Computed values

According to r2SCAN, NaAg3TiSe4 (space group P-43m) has a hole eff. mass (directional harmonic avg.) of 0.624 m₀.

According to HISS, Re3N (space group P-6m2, hexagonal) has a V/N of 11.9 Å³/atom.

At the HSE06+D3(BJ) level, BiP3S2Te4 (space group R3m) (remark: doubtful: the gap is so narrow that the bands may be inverted) shows an electron effective mass m* of 0.08 m₀.

Experimentally, ZnGeAs2 (I-42d) has a thermal conductivity of 0.11 W/(cm K), or 11 W/(m K) (300 K) and a thermal conductivity of 11 W/(m K) (300 K). Experimentally, ZnGeAs2 (chalcopyrite, I-42d) has a thermal conductivity of 0.114 W/(cm K). According to PBEsol, ZnGeAs2 (space group R3m) (remark: metallic, and in good metals electrons carry most of the heat; the lattice part leaves out scattering by electrons, so may be too high) has a wavenumber of the lowest-lying optical phonon at the Brillouin zone centre (negative if imaginary) of 53.91 cm-1, an average lattice thermal conductivity at 300 K of 13.48 W/(m·K), a basal-plane (⊥ c) lattice thermal conductivity at T = 300 K of 14.91 W/(m·K), a c-axis component of the lattice thermal conductivity tensor at 300 K of 10.62 W/(m·K) and a direction-averaged lattice contribution to the thermal conductivity at 300 K with every element isotopically pure of 13.84 W/(m·K).

According to r2SCAN, ordered In2Sb0.5P0.5Bi (space group I-4, tetragonal) has an a of 6.498 Å, a c lattice constant of 12.91 Å, a crystallographic density Dx of 6.277 g cm⁻³, a mean nearest-neighbour distance of 2.704 Å, a minimum distance from Sb to its nearest neighbors of 2.831 Å and a distance from Sb to its farthest first-shell neighbor of 2.831 Å.

According to LDA, ordered CaIn0.5Ga0.5N (space group P4mm, tetragonal) has a wavenumber of the lowest-lying optical phonon at the Brillouin zone centre (negative if imaginary) of 108.6 cm-1.

At the HSE06+D3(BJ) level, GeBiTe2Se (space group C2, monoclinic) shows a wavenumber of the lowest-lying optical phonon at the Brillouin zone centre (negative if imaginary) of 21.14 cm-1.

According to SevenNet-l3i5 (machine-learned potential), Lu3AuO6 (space group P-1, triclinic) (remark: without LO-TO splitting) has a highest Γ-point phonon frequency of 616 cm-1.

At the r2SCAN level, ordered Pd2In0.5Ga0.5Al2 (space group C2/m, monoclinic) (ε_[001] = -3%, uniaxial) shows a wavenumber of the lowest-lying optical phonon at the Brillouin zone centre (negative if imaginary) of 60.72 cm-1.

At the r2SCAN level, HfV3P2 (space group I4mm, tetragonal) ((110)-plane biaxial strain: +1.5%) shows a V/N of 14.3 Å³/atom.

According to vdW-DF3-opt1, ruthenium diboride (RuB2) (space group Pmmn, orthorhombic) ((100)-plane biaxial strain: -0.5%) has a density of states within about 0.2 eV of the Fermi energy of 0.221 states/eV per atom, a strain energy of 1.026 meV/atom and an average in-plane stress (tensile positive) of -3.328 GPa.

At the PBEsol level, scandium aluminate (ScAlO3) (space group P21/m, monoclinic) shows a wavenumber of the lowest-lying optical phonon at the Brillouin zone centre (negative if imaginary) of 120.6 cm-1.

According to PBEsol, SiN3Cl (space group P21/m, monoclinic) has a S-wave velocity of the polycrystalline material of 1.376 km s⁻¹ and a Debye temperature from elastic constants of 170.7 K.

At the r2SCAN+SOC level, La5YAu4Cd2 (space group I4mm) shows a density of states within about 0.4 eV of the Fermi energy of 0.837 states/eV per atom.

At the HSE06 level, Pb4SSeTe2 (space group Pm) shows a calculated energy gap of 0.77 eV.

At the HSE06 level, Ga2Al2N3P (space group P3m1, trigonal) shows a B0 of 157 GPa.

According to HSE06, ZnInAlSe3S (space group P1, triclinic) has a maximum phonon frequency at Γ (simulation cell) of 422.3 cm-1 and a mixing enthalpy with respect to I-4 ZnInAlS4 and I-4 ZnInAlSe4 of 3.082 meV/atom.

According to PET-MAD-S 1.6 (machine-learned potential), InAlP2 (space group P-4m2) (-3% biaxial strain in the (100) plane) has a strain energy of 19.55 meV/atom and an average in-plane stress (tensile positive) of -4.642 GPa.

According to r2SCAN, HfTi2Fe6Sn3 (space group Immm, orthorhombic) has a Hf–neighbour distance averaged over the 8 closest atoms of 2.649 Å.

According to PBEsol, NiCuSn4 (space group P4/mmm, tetragonal) (+3.6% [110]/[001] shear strain) has a density of states within about 0.2 eV of the Fermi energy of 0.373 states/eV per atom and a shear stress σs of 0.846 GPa.

At the r2SCAN level, NaAg3ZrTe4 (space group P-43m, cubic) shows an a of 6.655 Å, a crystallographic density Dx of 5.342 g cm⁻³ and a mean nearest-neighbour distance of 2.810 Å.

According to BEEF-vdW, Hf3S5Se (space group R3, rhombohedral) has an enthalpy of formation of -1.60 eV atom⁻¹.

According to r2SCAN, ordered Hf0.5Ti1.5MoPt (space group I4mm, tetragonal) ((110)-plane biaxial strain: +1.2%) has a strain along the (110) plane normal of -1.260 %.

According to PBEsol, ScGaZnO4 (space group R3m, rhombohedral) ((0001)-plane biaxial strain: +1.5%) (remark: without LO-TO splitting) has a highest Γ-point phonon frequency of 647 cm-1.

In the lab, ReO3 (Pm-3m) at ambient pressure shows a volume of 13.02 Å³/atom (diffraction). According to HSE06, cubic rhenium trioxide (under 3 GPa) has a V/N of 12.8 Å³/atom.

According to r2SCAN, Lu3Al (space group Pm-3m) (remark: without LO-TO splitting) has a highest Γ-point phonon frequency of 194 cm-1.

At the EAM (force field) level, Zr8Co2FeNi (space group P422) (remark: doubtful: it relaxed to a cell whose proportions differ from the given one's by over 8%) shows a B0 of 128 GPa.

At the PBEsol level, Ni5Li (space group P4/mmm, tetragonal) shows a V/N of 10.7 Å³/atom.

At the PBEsol level, TaAsO (space group P21/c, monoclinic) shows a density of states within about 0.4 eV of the Fermi energy of 0.417 states/eV per atom.

According to HSEsol, Rb2Cu2HfS4 (space group C222, orthorhombic) (ε_[001] = +1.5%, uniaxial) (remark: without LO-TO splitting) has a highest Γ-point phonon frequency of 396 cm-1.

At the PBEsol level, Rb2SrCd2O4 (space group C2/m, monoclinic) shows a V/N of 19.5 Å³/atom.

At the Stillinger-Weber (force field) level, Zn7S6Se (space group R3m, rhombohedral) shows a G_Hill of 25.49 GPa, a modulus of elasticity (Hill average) of 69.26 GPa, a c11 of 115.0 GPa, a c12 of 63.11 GPa, a c13 of 63.47 GPa and a c33 of 125.2 GPa.